Computed values

When FeNi2Pd4Co (P4mm) is calculated with HSE06 (remark: doubtful: it includes the strain energy of another functional's geometry), the formation energy is -0.22 eV atom⁻¹.
We ran HSE06 on YPtPdIn (P63mc) and found that its average DOS within approximately ±0.2 eV of the Fermi level is 0.479 states/eV per atom.
When KOsOBr4 (C2/m) (-1.6% uniaxial strain along [001]) is calculated with rev-vdW-DF2, the average DOS within approximately ±0.2 eV of the Fermi level is 0.930 states/eV per atom.
When Co4W4Ta (I4/mmm) is calculated with PBEsol (remark: without LO-TO splitting), the highest Γ-point phonon frequency is 220 cm⁻¹.
We ran PBEsol on ordered Hf0.75Zr0.25O2 (P-4m2) ((001) in-plane biaxial strain of -2%) and found that its V/N is 10.5 Å3/atom.
We ran PBEsol on AcLaTl2Te3Se (C2/m) (+1% biaxial strain in the (001) plane) and found that its V/N is 36.4 Å3/atom.
We ran HISS+SOC on C10H8I2N2Ni (C2/c) (cell parameters taken from C10H8I2N2Pt) (remark: doubtful) and found that its CBM effective mass is 4.03 mₑ.
When Pt4TiZr2Si4 (Immm) (+2.4% strain along the [010] axis, no transverse cell relaxation) is calculated with PBEsol+DMFT, the largest persistent d-electron local moment in the paramagnet is 0.270 μ_B, the highest instantaneous on-site magnetic moment of the d electrons is 1.636 μ_B and the ratio of the quasiparticle effective mass to the band mass is 1.127.
When Ti2NiTe4 (C2/m) is calculated with r2SCAN+rVV10, the formation energy is -0.67 eV atom⁻¹.
When SnNiRe (P-43m) (under 20 GPa) is calculated with SevenNet-0 (machine-learned potential), the V/N is 15.6 Å3/atom.
When ZrYSbO6 (P-31m) is calculated with LDA (remark: doubtful), the hole eff. mass (directional harmonic avg.) is 2.287 mₑ.
We ran PBEsol on PdCo3Fe (P21/m) and found that its lowest Γ-point phonon frequency excluding acoustic modes (imaginary reported as negative) is 127.7 cm⁻¹.
When La2GeBr2 (R-3m) is calculated with optB88-vdW (remark: without LO-TO splitting), the highest Γ-point phonon frequency is 180 cm⁻¹.
We ran PBEsol+SOC on PuGe3 (Pm-3m) (remark: not the ground state; doubtful) and found that its average DOS within approximately ±0.2 eV of the Fermi level is 1.331 states/eV per atom.
We ran rVV10 on CH2ClI (Pna21) (-0.5% biaxial strain in the (001) plane) and found that its V/N is 19.1 Å3/atom. As measured, unstrained CH2ClI (Pna21) has a volume of 20.71 Å³/atom (180 K, diffraction).
When In4GaSb2As3 (Cm) (-1% biaxial strain in the (100) plane) is calculated with r²SCAN, the V/N is 29.4 Å3/atom.